Calculated properties

1. Al₃Cu (space group R3̄m): DFT (r2SCAN) (remark: doubtful) average electron speed at the Fermi level 10.48 10⁵ m/s
2. AlInSc₃N₅ (space group R3m), -1% uniaxial strain along [1-100]: PET-OMat-S (machine-learned potential) strain energy 1.106 meV atom⁻¹, uniaxial stress (tension positive) -3.182 GPa
3. 6H-silicon carbide (space group P6₃mc), started as P63mc (form 2): rev-vdW-DF2 volume per atom 10.4 Å³ per atom; vs measured: volume = 10.36 Å³/atom (6-layer polytype, diffraction)
4. Al₂ScSb₃ (space group P6̄m2): MACE-MPA-0 (machine-learned potential) bulk modulus K 53 GPa
5. Ga₂In₂AsSb₃ (space group Cm), +1.5% biaxial strain in the (001) plane: PET-OMat-S+D3(BJ) (machine-learned potential) strain energy 3.414 meV atom⁻¹, direction-averaged in-plane stress σip (positive for tension) 1.172 GPa
6. Li3Al2Bi2 (space group C2/m): DFT (PBEsol) average DOS within approximately ±0.2 eV of the Fermi level 0.221 states/eV per atom
7. MoWO₂S₂ (space group P6̄m2), at 2 GPa: PBE+D3(BJ) (remark: without LO-TO splitting) highest Γ-point phonon frequency 672 cm-1
8. Cs2AgSbI6 (space group P4/mmm), -0.75% uniaxial strain along [110]: PBE+D3 volume per atom 44.6 Å³ per atom
9. MnCs₂Te₂ (space group Ibam): PBEsol+U maximum spin magnetic moment on a single atom 4.544 μB
10. Ta₂Li₁₆N₈O (space group R3̄): WC calculated VBM–CBM gap 3.41 eV
11. MgLi₇ (space group P6̄m2), +2.4% biaxial strain in the (0001) plane, other dimensions held: MACE-MPA-0 (machine-learned potential) strain energy 2.518 meV atom⁻¹, direction-averaged in-plane stress σip (positive for tension) 0.815 GPa
12. A15 trivanadium silicide, on the lattice of V3Ge: DFT (PBEsol) calculated VBM–CBM gap 0.00 eV; vs measured: unstrained V3Si (Pm-3n): band gap = 0 eV (a metal, no gap)
13. Mg₃F₂Br₄ (space group I4/mmm), +2.4% biaxial strain in the (001) plane: HSE06@PBE calculated VBM–CBM gap 4.41 eV
14. gallium(III) nitride (space group R3̄m): DFT (PBEsol) volume per atom 11.9 Å³ per atom; vs measured: GaN (P63mc): volume = 11.52 Å³/atom (diffraction)
15. hexagonal GST-225 (space group P3̄m1): HSE06@PBE calculated direct gap Eg,dir 0.490 eV; vs measured: optical gap = 0.5 eV (hexagonal)
16. Mn2HgPb (space group P4/mmm): DFT (PBEsol) (remark: not the ground state; doubtful: it includes the strain energy of another functional's geometry) ΔEf 0.48 eV atom⁻¹
17. Zn₆MgO₇ (space group C2/m): PBE0@PBE calculated VBM–CBM gap 3.77 eV
18. ordered AlP₀.₅As₀.₅ (space group R3m): DFT (PBEsol) calculated direct gap Eg,dir 2.123 eV
19. TaNbN2 (space group C2/m): rSCAN average DOS within approximately ±0.2 eV of the Fermi level 0.338 states/eV per atom
20. CdZnS2 (space group P3m1), P3m1 order with 12% unlike pairs: DFT-LDA ΔEf -0.73 eV atom⁻¹
21. ZrTiO4 (space group I-4m2), -1% biaxial strain in the (001) plane: PET-OMat-S+D3(BJ) (machine-learned potential) volume per atom 12.8 Å³ per atom
22. TaZrSe4 (space group P2/m): PBE+D3(BJ) crystallographic density Dx 7.281 g/cm^3, average nearest-neighbor distance 2.615 Å, lattice parameter a 6.062 Å, lattice constant b 3.566 Å, unit-cell edge length c 6.203 Å, β (conventional cell) 90.10 deg
23. Gd2O3 (space group P-4m2): DFT (r2SCAN) bulk modulus K 113 GPa; vs measured: Gd2O3 (C-type cubic, Ia-3): bulk modulus = 134 GPa (B0' fixed at 4)
24. Zn₂AgMn₃ (space group Cmmm): DFT (PBEsol) total magnetic moment per atom 1.60 μ_B/atom
25. LaAs₂FeO₆ (space group R3), on the lattice of LaSb2FeO6: DFT (PBEsol) maximum spin magnetic moment on a single atom 3.922 μB
26. ordered Si₀.₅Ge₀.₅ (space group P6₃/mmc): vdW-DF-C09 lowest q = 0 optical phonon frequency ν_opt (minus sign if imaginary) 130.9 cm-1
27. ordered Sc₀.₅In₀.₅N (space group Cm): hybrid DFT (HSE06) calculated VBM–CBM gap 2.04 eV
28. Sn (space group Pm-3m), at 1 GPa: DFT (r2SCAN) bulk modulus K 58 GPa; vs measured: Sn (I41/amd) at ambient pressure: bulk modulus = 52.3 GPa
29. WTiS3Te (space group P3m1): DFT-LDA total magnetic moment per atom 0.00 μ_B/atom
30. zinc-blende GaP (space group F-43m): DFT (PBE) electron band mass 0.30 m0; vs measured: electron mass = 0.35 m_e (zincblende)
31. MoSTe (space group F-43m): PW91 volume per atom 22.9 Å³ per atom
32. Al₅ScN₆ (space group R3): DFT-LDA volume per atom 10.8 Å³ per atom